AlB₃N₄ (Imm2), pressurized to 3 GPa
functional: PET-MAD-S 1.6+D3(BJ) (machine-learned potential)
V/N: 10 A^3/atom

GeO₄Si (P2₁), (001) plane strained biaxially by -3%
functional: RPBE
electron effective mass m*: 0.56 m_e

Pb₈SSe₅Te₂ (Pm)
functional: DFT (r2SCAN)
electron effective mass m*: 0.22 m_e

NiAs-type BiPt (P6₃/mmc)
functional: DFT (PBE)
theoretical density: 14.23 g/cm3
mean NN distance: 2.847 Å
unit-cell parameter a: 4.420 Å
cell parameter along the c axis: 5.574 Å
⟨d_NN⟩ (Pt site, 8-fold coordination): 2.877 Å
lab value: a = 4.315, c = 5.49 Å (NiAs type, powder, 298 K, X-ray diffraction)

vanadium manganese oxide VMn₃O₈ (R3̄m), uniaxial strain ε = +2.25% along [112̄0]
functional: PBE+D3(BJ)
DOS within ~0.4 eV of E_F: 0.298 states/eV per atom
highest spin magnetic moment among all atomic sites: 2.909 μB
energy difference ΔE with respect to the unstrained lattice: 4.781 meV atom⁻¹
σ (uniaxial, tension positive): 6.425 GPa

CsRb2Ni3F9 (R-3m)
functional: PBE+U
unit-cell parameter a: 6.083 Å
cell parameter along the c axis: 22.45 Å

AgCrSeTe (R3m)
functional: DFT (LDA)
formation enthalpy: -0.1 eV per atom

Ti2Rh3Co3 (P-4m2), +0.5% biaxial strain in the (001) plane
functional: DFT (PBE)
V/N: 13 A^3/atom

Au5Ga (R32)
functional: MACE-MPA-0 (machine-learned potential)
V/N: 18 A^3/atom

magnesium tin oxide MgSnO₃ (R3c), uniaxial strain ε = -2% along [0001]
functional: DFT (PBEsol)
V/N: 11 A^3/atom

O₃Sb₂ (Pccn), (001) plane strained biaxially by +1.5%
functional: DFT (PBEsol)
V/N: 17 A^3/atom
lab value: unstrained O3Sb2 (Pccn): volume 16.56 Å³/atom (diffraction)

YNbO4 (P21), -0.8% biaxial strain in the (100) plane
functional: DFT (PBEsol)
unit-cell parameter a: 5.190 Å
lattice constant b: 5.135 Å
cell parameter along the c axis: 5.291 Å
theoretical density: 5.846 g/cm3
mean NN distance: 2.015 Å
minimum first-shell distance around Nb: 1.928 Å
lab value: unstrained YNbO4 (C2/c): density 5.52 g/cm³

hcp Ni (P63/mmc)
functional: DFT (PBEsol)
theoretical density: 9.379 g/cm3
mean NN distance: 2.443 Å
unit-cell parameter a: 2.443 Å
cell parameter along the c axis: 4.022 Å
⟨d_NN⟩ (Ni site, 12-fold coordination): 2.449 Å
lab value: a = 2.495, c = 4.088 Å (α, hcp, 298 K); Ni (α): density 8.9 g/cm³ (293 K)

Mo2S3Se (P21/m), +2.4% biaxial strain in the (001) plane, other dimensions held
functional: rev-vdW-DF2
calculated band gap: 0.6 eV
lab value: Mo2S3Se (alloy, P63/mmc): optical gap 1.79 eV (1 layer, photoluminescence)

Sb₂SnTe₄, nanosheet
functional: DFT (PBEsol)
electron affinity χ: 4.3 eV

hafnium zirconium titanium oxide HfZr₂TiO₈ (Pm), (100) plane strained biaxially by -2.25%
functional: PET-OMat-S+D3(BJ) (machine-learned potential)
V/N: 11 A^3/atom